DFT results

- Be3Al2Si6O18 beryl: B3LYP calculated energy band gap 7.50 eV [lab value: band gap 8.9 eV (single crystal, 300 K, estimate from VUV reflection and luminescence excitation spectra)]